DFT (PBEsol) run on Ga4NAs3 [P-43m] finished: volume = 19.4 Å³/atom
DFT (PBE) run on CSi5 [I-4m2] finished: volume = 16.8 Å³/atom
DFT (PBE) run on B1 titanium carbide finished: volume = 10.2 Å³/atom [measured: volume 10.13 Å³/atom (diffraction)]
PET-OMat-S (machine-learned potential) run on half-Heusler SnCoNb finished: volume = 17.8 Å³/atom [measured: volume 17.53 Å³/atom (diffraction)]
DFT (PBEsol) run on α-aluminum hydride, at 15 GPa finished: volume = 6.4 Å³/atom [measured: AlH3 (Pnnm) at ambient pressure: volume 9.52 Å³/atom (293 K, diffraction)]
DFT (PBEsol) run on B3N2As [I-4m2], -1.6% biaxial strain in the (001) plane finished: volume = 7.9 Å³/atom
revPBE+D3 run on cubic aluminum phosphide, biaxially strained by +1% in the (001) plane finished: volume = 20.6 Å³/atom
r2SCAN meta-GGA run on NaAs3 [R-3m] finished: volume = 35.2 Å³/atom
vdW-DF-cx run on hexagonal lanthanum oxysulfide [P-3m1] finished: volume = 19.5 Å³/atom [measured: volume 19.70 Å³/atom (diffraction)]
DFT (PBEsol) run on α-NiS [P63/mmc] finished: volume = 12.7 Å³/atom [measured: volume 13.60 Å³/atom (diffraction)]
DFT (PBEsol) run on BeHgS2 [R3m], +1.2% uniaxial strain along [0001] finished: volume = 19.3 Å³/atom
PET-MAD-S 1.6 (machine-learned potential) run on B2 RuSc [Pm-3m], biaxially strained by +1% in the (001) plane finished: volume = 16.5 Å³/atom [measured: unstrained RuSc (Pm-3m): volume 16.43 Å³/atom (diffraction)]
DFT (PBEsol) run on NbHfC2 [P-3m1] finished: volume = 12.2 Å³/atom
DFT (PBEsol) run on BiAu2 [Fd-3m] finished: volume = 20.9 Å³/atom [measured: volume 20.87 Å³/atom (diffraction)]
DFT (PBE) run on gray tin (tin), biaxially strained by +4.5% in the (001) plane finished: volume = 38.5 Å³/atom [measured: unstrained Sn (Fd-3m): volume 34.19 Å³/atom (diffraction)]
DFT-LDA run on dihafnium silicide (Hf2Si) [I4/mcm] finished: volume = 17.8 Å³/atom
PET-OMat-S (machine-learned potential) run on Zn2MgTe3 [I-4m2] finished: volume = 31.2 Å³/atom
PET-MAD-S 1.6 (machine-learned potential) run on TiSiC2 [P-4m2] finished: volume = 11.7 Å³/atom
DFT (PBEsol) run on NiHf2 [I4/mcm] finished: volume = 17.3 Å³/atom [measured: volume 17.95 Å³/atom (diffraction)]
PET-OMat-S+D3(BJ) (machine-learned potential) run on zinc-blende CdS [F-43m] finished: volume = 25.2 Å³/atom [measured: volume 24.81 Å³/atom (diffraction)]
optB86b-vdW run on 4H-silver [P63/mmc], input structure in space group P63/mmc finished: volume = 17.1 Å³/atom [measured: volume 18.04 Å³/atom (diffraction)]
PET-OMat-S (machine-learned potential) run on nickeline (nickel arsenide) [P63/mmc], biaxially strained by -2% in the (0001) plane finished: volume = 14.1 Å³/atom [measured: unstrained NiAs (P63/mmc): volume 14.07 Å³/atom (diffraction)]
DFT (PBEsol) run on Mg3CaS4 [Pm-3m] finished: volume = 18.8 Å³/atom
MACE-MPA-0 (machine-learned potential) run on HfTaSi [Ima2] finished: volume = 17.4 Å³/atom
revPBE run on cubic boron nitride finished: volume = 6.0 Å³/atom [measured: volume 5.91 Å³/atom (diffraction)]
DFT (PBEsol) run on Al3TiRu4 [Im-3m] finished: volume = 13.4 Å³/atom
DFT (PBEsol) run on monoclinic lanthanum niobate finished: volume = 13.5 Å³/atom [measured: volume 13.95 Å³/atom (diffraction)]
MS2 run on aluminum arsenide (AlAs), biaxially strained by +1% in the (111) plane finished: volume = 23.3 Å³/atom [measured: unstrained AlAs (F-43m): volume 22.67 Å³/atom (diffraction)]
PET-OMat-S (machine-learned potential) run on wurtzite magnesium telluride finished: volume = 34.5 Å³/atom [measured: volume 32.42 Å³/atom (diffraction)]
SevenNet-l3i5 (machine-learned potential) run on SnAl2C2 [P-3m1] finished: volume = 13.5 Å³/atom
DFT (PBE) run on hafnium disilicide (HfSi2) [Fddd] finished: volume = 16.3 Å³/atom [measured: HfSi2 (Cmcm): volume 16.23 Å³/atom (diffraction)]
DFT (PBE) run on antifluorite sodium telluride, at 4 GPa finished: volume = 28.1 Å³/atom [measured: Na2Te (Fm-3m) at ambient pressure: volume 32.42 Å³/atom (diffraction)]